AuPS2, S_P^0 in a sheet, 32-atom cell, from the pure elements by MS0 (remark: doubtful: it includes the strain energy of another functional's geometry) -> defect formation energy 2.32 eV
Ag5Pd2 in C2/m by DFT-r2SCAN -> length of lattice vector a 9.026 Å, unit-cell parameter b 4.060 Å, c-axis lattice parameter 6.386 Å, density 10.79 g/cc, ⟨dNN⟩ 2.839 Å, conventional-cell β 98.34 degrees
Hf3N4Sr in P6_3/mmc, V_N^0 (3-fold site), 48-atom cell, from the pure elements by SevenNet-l3i5 (machine-learned potential) -> defect formation energy 3.83 eV
TaNb9 in P4/mmm, (110) surface, 4.6 Å film by MACE-MPA-0 (machine-learned potential) -> E_surf 2.03 J m⁻²
cubic GeMg2 by vdW-DF -> calculated largest gap near EF 0.488 eV, calculated highest occupied to lowest unoccupied eigenvalue gap 0.488 eV [expt.: band gap = 0.57 eV (CaF2 type, indirect, optical)]
AgMgPdZr in F-43m by DFT-PBEsol -> wavenumber of the lowest-lying optical phonon at the Brillouin zone centre (negative if imaginary) 81.50 cm^-1
As4Ga5P in Imm2 by SevenNet-0 (machine-learned potential) -> bulk elastic modulus 62 GPa
Y2RhSn in P21/m by DFT-r2SCAN -> atomic volume 24.9 Å³ per atom
La2PdSi3 in P6/mmm, La_i^0, 24-atom cell by HSEsol -> electronic DOS in a window of about ±0.4 eV centered on the Fermi energy 0.324 states/eV per atom
Br2HTl in I4/mcm, (1 0 0)-oriented surface, 14.7 Å film by DFT-HSE06 -> E_vac − E_CBM 2.96 eV
AgAu4Cu2Sn5 in P3m1, Zn_Au (site 2 of 4), 1 in 12 by DFT-PBEsol -> electronic DOS in a window of about ±0.4 eV centered on the Fermi energy 0.386 states/eV per atom
Hg3Se2Te4Zn3 in Cm, V_Hg^0 (site 2 of 3), 36-atom cell, from the pure elements by r2SCAN+rVV10 -> defect formation energy 0.97 eV
LaNi4Y2Zn2 in C2/m, (0 1 0)-oriented surface, 6.2 Å film by DFT-PBEsol -> work function 3.54 eV
Cu3Sn in P6_3/mmc, (11-20)-oriented surface, 8.2 Å film by DFT-PBEsol -> work function 4.51 eV
Au6La in C2/c, (0 0 1)-oriented surface, 8.9 Å film by DFT-PBEsol -> work function 4.88 eV
AsSn2Te in R-3m by DFT-r2SCAN -> electronic DOS in a window of about ±0.4 eV centered on the Fermi energy 0.441 states/eV per atom
Si4Sn3 in C2/m, V_Si^0 (site 2 of 4), 42-atom cell by DFT-HSE06 -> electronic DOS in a window of about ±0.4 eV centered on the Fermi energy 0.107 states/eV per atom
Cu2ZnSnSe4 in I-42m, Hf substituting for Sn, 1 in 5 by vdW-DF (remark: doubtful: it includes the strain energy of another functional's geometry) -> energy of substitution -2.28 eV
HfN6Nb3V2 in P3m1, Pb_Hf, 1 in 4 by DFT-HSE06 -> electronic DOS in a window of about ±0.4 eV centered on the Fermi energy 0.221 states/eV per atom
Pt5SbZr in P4/mmm, Hf_Zr, 1 in 4 by DFT-r2SCAN -> length of lattice vector a 4.019 Å, c-axis lattice parameter 7.667 Å, average nearest-neighbor distance at the 12-coordinate dopant site 2.830 Å, ΔV/V (per-atom volumes) -0.150 %
Ge4Si3Sn5 in Pm, V_Si^0 (next to 4 Sn), 24-atom cell, from the pure elements by PET-OMat-S (machine-learned potential) -> defect formation energy 0.83 eV
hexagonal CdSe, (10-10)-oriented surface, 11.2 Å film by HSE06@PBE -> calculated minimum direct band gap 1.900 eV [expt.: bulk CdSe (α, P63mc): band gap = 1.74 eV (298 K)]
WMo2STe3Se2 in Cm by HSE12 -> calculated Eg 1.58 eV
Mg7Sn in I4/mmm, (1 0 0)-oriented surface, 6.7 Å film by DFT-r2SCAN -> E_surf 0.75 J m⁻²
MoPd12Sn3 in P4/mmm, Pb_Sn (site 1 of 2), 1 in 6 by DFT-PBEsol -> energy of substitution 1.03 eV
CrMo2N4Ru in P3m1, V_Ru^0, 32-atom cell by DFT (LDA) -> electronic DOS in a window of about ±0.4 eV centered on the Fermi energy 0.514 states/eV per atom
ISbZn in Cmcm, atomically thin sheet, 2 layers by PET-OMAD-S+D3(BJ) (machine-learned potential) -> energy of cleavage 0.39 J m⁻²
BaSr2In3 in P4/mmm, (101) surface, 7.7 Å film by HSE12s -> electronic DOS in a window of about ±0.2 eV centered on the Fermi energy 0.503 states/eV per atom
WSi2 in Cmcm by DFT-PBEsol -> atomic volume 13.6 Å³ per atom [expt.: WSi2 (I4/mmm): volume = 13.48 Å³/atom (diffraction)]
Al2N6Ti5V3 in P3m1 by r2SCAN+D3(BJ)-ATM -> electronic DOS in a window of about ±0.4 eV centered on the Fermi energy 0.517 states/eV per atom
AuCoF6, neutral F vacancy (site 2 of 3) in a sheet, 32-atom cell by DFT-r2SCAN -> total magnetization of the cell 15 μ_B, maximum site-projected spin moment 2.998 μ_B
Cu6PtZn in P4/mmm, Hg_Zn, 1 in 4 by DFT-HSE06 -> electronic DOS in a window of about ±0.4 eV centered on the Fermi energy 0.226 states/eV per atom